Simulation summary

rhombohedral Mg3TeO6 (R-3, No. 148) by DFT-r2SCAN -> lattice thermal conductivity in its best direction at 300 K by the Boltzmann equation in r2SCAN 8.37 W/(m K)
rhombohedral ZnAlPSe (R3m, No. 160), NM calculation by HSEsol -> calculated least direct gap 2.86 eV, density 3.96 g/cm³
hexagonal TiNb3B8 (P6/mmm, No. 191) by DFT-r2SCAN -> magnetic moment 0.00 μB per atom
orthorhombic GdTeBr (Pmmn, No. 59) by DFT-r2SCAN -> volume 37.1 Å³ per atom
Sr2RuN2 (I4/mmm) by DFT-r2SCAN -> formation energy -0.61 eV per atom
Sr3Ga2O6 (I4/mmm), (100) surface by DFT-r2SCAN -> surface energy 0.98 J/m²
rhombohedral Mg4Zr3(0001) surface (R-3m, No. 166) by DFT-r2SCAN -> surface energy 0.77 J/m²
marcasite-type CuSe2 by DFT-r2SCAN -> volume 19.6 Å³ per atom; vs observed: volume = 20.40 Å³/atom (diffraction)
orthorhombic Sc6Ni5 (Immm, No. 71) by DFT-r2SCAN -> bulk modulus 99 GPa
monoclinic Ta5W (C2/m, No. 12) by DFT-r2SCAN -> calculated band gap 0.00 eV
tetragonal CaTiN2 (P4/nmm, No. 129) by r2SCAN+rVV10 -> volume 13.3 Å³ per atom; vs observed: CaTiN2 (Pmmn): volume = 13.41 Å³/atom (293 K, diffraction)
orthorhombic SbSeI(101) surface (Pnma, No. 62) by r2SCAN+rVV10 -> surface energy 0.20 J/m²
trigonal AlSiSe3 (P-31m, No. 162) by DFT-HSE06 -> calculated band gap 2.55 eV
tetragonal GdNpTe4 (P4mm, No. 99) by DFT-r2SCAN (remark: the magnetic order is undecided) -> magnetic moment 1.83 μB per atom
orthorhombic Ti7Sn3H2 (Cmmm, No. 65) by DFT-r2SCAN -> shear modulus 49 GPa, Young's modulus 128 GPa
tetragonal PtSe (P4_2/mmc, No. 131) by Boltzmann equation in r2SCAN -> share of the lattice thermal conductivity that is tunnelling between modes at 300 K by the Boltzmann equation in r2SCAN 0.20 %, ratio of the best direction's lattice thermal conductivity to the worst's at 300 K by the Boltzmann equation in r2SCAN 1.15, lattice thermal conductivity in its worst direction at 300 K by the Boltzmann equation in r2SCAN 34.49 W/(m K), mean width of the phonons, as a share of their frequency, at 300 K by the Boltzmann equation in r2SCAN 0.34 %, mean lattice thermal conductivity in r2SCAN at 300 K 37.9 W/(m K)
orthorhombic Ca2CoO3 (Immm, No. 71) by r2SCAN+rVV10 -> formation energy -2.54 eV per atom
cubic Ba6Mg23 (Fm-3m, No. 225), element: Ba by DFT-r2SCAN -> mean binding energy of the Ba 1.83 eV, swelling with the Ba, against the emptied crystal 16.6 %, energy above rivals with all the Ba removed 372 meV per atom
orthorhombic Pd2GaTe (Pmmn, No. 59) by DFT-r2SCAN -> ratio of the second-greatest to the greatest of the three principal plasma energies 0.93, share of sunlight that a flat surface absorbs 39 %, transmittance of daylight through a film 10 nm thick 31 %, plasmonic quality −ε1/ε2 at 633 nm 0.36, reflectance at 633 nm 56 %, contrast of the reflectance between polarisations at 633 nm 14 points
orthorhombic In2Sn3Sb2 (Pnnm, No. 58) by r2SCAN+rVV10 -> formation energy 0.13 eV per atom
cubic YPtSb (F-43m, No. 216) by DFT-r2SCAN -> formation energy -1.36 eV per atom
rhombohedral Sb2TeBr(0001) surface (R-3m, No. 166) by r2SCAN+rVV10 -> ionization energy 4.20 eV
rhombohedral As2Te2S (R-3m, No. 166) by AMSET without the carriers' screening of phonons (r2SCAN's bands fitted to HSE06's, with spin-orbit coupling) -> Seebeck coefficient with 10¹⁹ electrons per cm³ at 900 K by AMSET -330 μV/K, rate at which polar phonons scatter electrons in the pure crystal at 900 K 101.8 per ps, share of polar phonons in the pure crystal's scattering of electrons at 900 K 86 %
CuZn2GaS4 (I-42m) by DFT-HSE06 (remark: without LO-TO splitting) -> highest zone-center phonon 355 cm⁻¹
InGa2AlO6 (C2/c), (22-1) surface by DFT-r2SCAN -> surface energy 1.20 J/m²
tetragonal Mg3P2 (P4_2/nmc, No. 137) by r2SCAN+rVV10 -> lattice thermal conductivity in its best direction at 300 K by the Boltzmann equation in r2SCAN 5.08 W/(m K)
cubic YRh2(100) surface (Fd-3m, No. 227) by DFT-r2SCAN -> work function 3.61 eV
chalcopyrite CdSiAs2, temperature: 600, bands: hse06, doping: 20 by Boltzmann transport at a constant relaxation time (r2SCAN's bands fitted to HSE06's, with spin-orbit coupling) -> Seebeck coefficient with 10²⁰ electrons per cm³ at 600 K from the bands alone -147 μV/K, conductivity mass with 10²⁰ electrons per cm³ at 600 K 0.34 mₑ, complexity factor with 10²⁰ electrons per cm³ at 600 K 2.6, peak power factor with electrons at 600 K for 10 fs 49.7 μW/(cm K²), peak power factor with electrons at 600 K for 10 fs along the best axis 58.0 μW/(cm K²), ratio of the best axis's peak power factor with electrons at 600 K to the worst axis's at that doping 1.2
MgAlCrO4 spinel (Imma, No. 74) by DFT-HSE06 (remark: without scattering by spins) -> lattice thermal conductivity along a at 300 K by the Boltzmann equation in HSE06 38.43 W/(m K), lattice thermal conductivity along b at 300 K by the Boltzmann equation in HSE06 44.69 W/(m K), lattice thermal conductivity along c at 300 K by the Boltzmann equation in HSE06 43.17 W/(m K), mean lattice thermal conductivity with one isotope of each element at 300 K by the Boltzmann equation in HSE06 42.73 W/(m K), lattice thermal conductivity in its best direction at 300 K by the Boltzmann equation in HSE06 44.69 W/(m K)
Cr2SiO4 (Fddd), temperature: 300 by Boltzmann equation in the hybrid HSE06 -> mean width of the phonons, as a share of their frequency, at 300 K by the Boltzmann equation in HSE06 1.35 %
monoclinic RaY2F8 (C2/m, No. 12) by DFT-r2SCAN -> lattice thermal conductivity in its best direction at 300 K by the Boltzmann equation in r2SCAN 3.43 W/(m K)
hexagonal NbMoGaC (P6_3mc, No. 186) by DFT-r2SCAN -> magnetic moment 0.00 μB per atom